Simulation summary

LaSc2BO6 in R32, No. 155
functional: DFT (PBE)
lattice constant a: 5.284 Å
lattice constant c: 15.21 Å
density: 4.546 g/cm³
mean distance to the nearest neighbour: 1.804 Å

CsCoCrF7 in Cmcm
functional: PBE+U
lattice constant a: 6.386 Å
lattice constant b: 12.62 Å
lattice constant c: 7.882 Å

Ge2Sc2Te5 in R3m, at 1.5 GPa
functional: rev-vdW-DF2
lattice constant a: 4.042 Å
lattice constant c: 52.65 Å
density: 5.838 g/cm³
mean distance to the nearest neighbour: 2.826 Å
shortest distance from Te to its first shell of neighbours: 2.769 Å
longest distance from Te to its first shell of neighbours: 2.990 Å

Dy2FeSn3 intermetallic in P6_3/mmc, No. 194
functional: DFT (PBE)
lattice constant a: 6.045 Å
lattice constant c: 8.783 Å

Ti2AgCu intermetallic in P4mm, No. 99, biaxially strained by +1.5% in the (001) plane
functional: DFT (PBE)
lattice constant a: 3.243 Å
lattice constant c: 6.087 Å
density: 6.929 g/cm³
mean distance to the nearest neighbour: 2.715 Å
shortest distance from Ti to its first shell of neighbours: 2.662 Å
longest distance from Ti to its first shell of neighbours: 3.243 Å

ZnSiN2 (zinc silicon nitride) in P-6m2, No. 187, under an applied pressure of 3 GPa
functional: PBE+D3(BJ)
lattice constant a: 3.128 Å
lattice constant c: 5.306 Å
density: 4.487 g/cm³
mean distance to the nearest neighbour: 1.806 Å
shortest distance from Zn to its first shell of neighbours: 1.806 Å
longest distance from Zn to its first shell of neighbours: 1.806 Å

In2PAs in P-4m2, No. 115
functional: DFT (PBEsol)
lattice constant a: 4.228 Å
lattice constant c: 5.977 Å
density: 5.214 g/cm³
mean distance to the nearest neighbour: 2.575 Å
shortest distance from P to its first shell of neighbours: 2.560 Å
longest distance from P to its first shell of neighbours: 2.560 Å

zirconium tungsten carbide Zr4WC5 in R-3m, No. 166
functional: DFT (PBEsol)
lattice constant a: 3.250 Å
lattice constant c: 39.84 Å
density: 8.323 g/cm³
mean distance to the nearest neighbour: 2.283 Å
shortest distance from W to its first shell of neighbours: 2.212 Å
longest distance from W to its first shell of neighbours: 2.212 Å

open-framework silicon (Si24) in Cmcm, No. 63, biaxially strained by -2.25% in the (001) plane
functional: DFT (PBE)
lattice constant a: 3.771 Å
lattice constant b: 10.52 Å
lattice constant c: 12.93 Å
density: 2.182 g/cm³
mean distance to the nearest neighbour: 2.320 Å
shortest distance from Si to its first shell of neighbours: 2.312 Å
experimental value: Si (Cmcm): a = 3.815, b = 10.684, c = 12.628 Å (single crystal, 100 K, single-crystal X-ray diffraction, on the paper's own axes); unstrained Si (Si24, Cmcm): density = 2.163 g/cm³

Gd3WO6Br3 in P63/m
functional: PBE+U
lattice constant a: 9.545 Å
lattice constant c: 5.482 Å

tantalum tungsten molybdenum phosphide TaWMo4P6 in Pmm2, No. 25, biaxially strained by -0.8% in the (010) plane
functional: DFT (PBEsol)
lattice constant a: 3.191 Å
lattice constant b: 9.664 Å
lattice constant c: 5.535 Å
density: 9.091 g/cm³
mean distance to the nearest neighbour: 2.438 Å
shortest distance from P to its first shell of neighbours: 2.429 Å

tin lead silicide Sn2PbSi in P3m1, No. 156, under an applied pressure of 4.5 GPa
functional: DFT (PBE)
lattice constant a: 4.366 Å
lattice constant c: 7.416 Å
density: 6.411 g/cm³
mean distance to the nearest neighbour: 2.643 Å
mean distance from the Pb site to its 4 nearest neighbours: 2.822 Å

V5Pd9P7 in Amm2
functional: DFT (PBE)
lattice constant a: 3.576 Å
lattice constant b: 26.43 Å
lattice constant c: 6.313 Å

klockmannite CuSe in P63/mmc, started as P63/mmc
functional: DFT (PBE)
lattice constant a: 4.039 Å
lattice constant c: 17.57 Å
density: 5.720 g/cm³
mean distance to the nearest neighbour: 2.396 Å
shortest distance from Cu to another atom: 2.332 Å
experimental value: a = 3.976, c = 17.243 Å (B18), density = 5.99 g/cm³ (klockmannite (α))

Re3S4Cl in P-1
functional: PBE+D3(BJ)
lattice constant a: 6.344 Å
lattice constant b: 6.396 Å
lattice constant c: 8.602 Å
density: 7.442 g/cm³
mean distance to the nearest neighbour: 2.381 Å
shortest distance from Re to its first shell of neighbours: 2.331 Å

cobalt nickel silicide Co3NiSi4 in R3, No. 146, under an applied pressure of 12 GPa
functional: DFT (PBE)
lattice constant a: 6.173 Å
lattice constant c: 7.597 Å
density: 6.910 g/cm³
mean distance to the nearest neighbour: 2.293 Å
shortest distance from Ni to its first shell of neighbours: 2.317 Å
longest distance from Ni to its first shell of neighbours: 2.691 Å

GeSb2SeTe3 in R3m, No. 160, uniaxial strain ∥ [0001]: +2.4%
functional: DFT (PBEsol)
lattice constant a: 4.154 Å
lattice constant c: 39.34 Å
density: 6.590 g/cm³
mean distance to the nearest neighbour: 2.917 Å
shortest distance from Sb to its first shell of neighbours: 2.829 Å
longest distance from Sb to its first shell of neighbours: 3.130 Å

vanadium rhodium arsenide VRhAs in Pnma, No. 62
functional: DFT (PBE)
lattice constant a: 6.195 Å
lattice constant b: 3.906 Å
lattice constant c: 7.302 Å

potassium tantalum oxide K3TaO8 in I-42m, No. 121
functional: DFT (r2SCAN)
lattice constant a: 6.817 Å
lattice constant c: 7.762 Å
density: 3.924 g/cm³
mean distance to the nearest neighbour: 1.847 Å
shortest distance from Ta to its first shell of neighbours: 2.007 Å
longest distance from Ta to its first shell of neighbours: 2.061 Å
experimental value: a = 6.79, c = 7.9 Å (K3CrO8 type)

cobalt platinum nickel silicide Co2PtNiSi4 in Pm, No. 6
functional: DFT (PBE)
lattice constant a: 5.215 Å
lattice constant b: 3.356 Å
lattice constant c: 5.841 Å
density: 7.863 g/cm³
mean distance to the nearest neighbour: 2.302 Å
β of the conventional cell: 90.57 °

TiMoS2Se2 in P3m1, -1% uniaxial strain along [1-100]
functional: PBE+D3(BJ)
lattice constant a: 3.263 Å
lattice constant c: 12.20 Å
density: 5.363 g/cm³
mean distance to the nearest neighbour: 2.445 Å
shortest distance from S to its first shell of neighbours: 2.389 Å
longest distance from S to its first shell of neighbours: 2.417 Å

barium zirconium titanium oxide Ba3ZrTi2O9 in Pmm2, No. 25, under an applied pressure of 1.5 GPa
functional: DFT (r2SCAN)
lattice constant a: 4.067 Å
lattice constant b: 12.07 Å
lattice constant c: 4.138 Å
density: 6.074 g/cm³
mean distance to the nearest neighbour: 2.122 Å
shortest distance from Ba to its first shell of neighbours: 2.796 Å

Al4P3As in Pm, +1.5% biaxial strain in the (100) plane
functional: DFT (PBEsol)
lattice constant a: 9.517 Å
lattice constant b: 3.964 Å
lattice constant c: 9.708 Å
density: 2.667 g/cm³
mean distance to the nearest neighbour: 2.389 Å
shortest distance from Al to its first shell of neighbours: 2.370 Å

scandium copper gallium oxide ScCu2GaO4 in P-3m1, No. 164
functional: DFT (PBE)
lattice constant a: 3.139 Å
lattice constant c: 11.53 Å
density: 5.161 g/cm³
mean distance to the nearest neighbour: 1.911 Å

SiO2 in C2, +1% biaxial strain in the (001) plane
functional: DFT (PBE)
lattice constant a: 7.740 Å
lattice constant b: 12.18 Å
lattice constant c: 4.944 Å
density: 1.877 g/cm³
mean distance to the nearest neighbour: 1.630 Å
shortest distance from O to its first shell of neighbours: 1.620 Å
experimental value: unstrained SiO2 (hexagonal quartz-like): density = 2.65 g/cm³

Zn4SSe2Te in P3m1, No. 156, biaxially strained by +2.4% in the (0001) plane
functional: DFT (r2SCAN)
lattice constant a: 4.129 Å
lattice constant c: 13.08 Å
density: 4.980 g/cm³
mean distance to the nearest neighbour: 2.452 Å
shortest distance from Se to its first shell of neighbours: 2.463 Å
longest distance from Se to its first shell of neighbours: 2.503 Å

Al2AsSb in P3m1
functional: DFT (LDA)
lattice constant a: 4.151 Å
lattice constant c: 13.69 Å
density: 4.075 g/cm³
mean distance to the nearest neighbour: 2.516 Å
shortest distance from As to its first shell of neighbours: 2.457 Å
longest distance from As to its first shell of neighbours: 2.510 Å

gallium aluminum nitride Ga2AlN3 in Cm, No. 8, biaxially strained by +4.5% in the (100) plane
functional: DFT (PBEsol)
lattice constant a: 11.34 Å
lattice constant b: 3.300 Å
lattice constant c: 7.831 Å
density: 4.934 g/cm³
mean distance to the nearest neighbour: 1.943 Å
shortest distance from Ga to its first shell of neighbours: 1.967 Å

barium titanium tantalum oxide Ba2TiTaO6 in P4/mmm, No. 123, under an applied pressure of 12 GPa
functional: DFT (PBEsol)
lattice constant a: 3.955 Å
lattice constant c: 7.899 Å
density: 8.057 g/cm³
mean distance to the nearest neighbour: 2.125 Å
mean distance from the Ti site to its 6 nearest neighbours: 1.976 Å

rubidium silver manganese fluoride Rb2AgMnF6 in Fm-3m, No. 225
functional: DFT (PBEsol)
lattice constant a: 8.569 Å
density: 4.727 g/cm³
mean distance to the nearest neighbour: 2.202 Å

cadmium zinc oxide CdZnO2 in P3m1, No. 156, under an applied pressure of 10 GPa
functional: DFT (PBEsol)
lattice constant a: 3.263 Å
lattice constant c: 5.586 Å
density: 6.764 g/cm³
mean distance to the nearest neighbour: 1.971 Å
shortest distance from Zn to its first shell of neighbours: 1.894 Å
longest distance from Zn to its first shell of neighbours: 1.970 Å

lithium niobium oxide Li7NbO6 in R3, No. 146, biaxially strained by -2% in the (0001) plane
functional: DFT (PBEsol)
lattice constant a: 5.410 Å
lattice constant c: 14.75 Å
density: 3.164 g/cm³
mean distance to the nearest neighbour: 1.889 Å
shortest distance from Nb to its first shell of neighbours: 1.981 Å
longest distance from Nb to its first shell of neighbours: 2.021 Å